First-principles data

Compound & Symmetry & Case & experiment & Method & Calculated smallest direct gap [eV] \\
\hline
PtSnS$_{3}$Se & P3m1, No. 156 & -0.8% equibiaxial strain in (0001) & - & GW (G₀W₀@PBE) & 1.990 \\
lead bromide & P4$_{2}$/mnm, No. 136 & (001) plane strained biaxially by +1%, remaining dimensions unchanged & unstrained PbBr2 (Pnma): band gap 4.1 eV (8 K, two-photon excitation spectroscopy) & PBE & 2.670 \\
SnGeSSe$_{3}$ & P3m1, No. 156 & - & - & TASK & 1.181 \\
Cd$_{3}$S$_{2}$Se & P3m1, No. 156 & - & - & HSEsol & 1.717 \\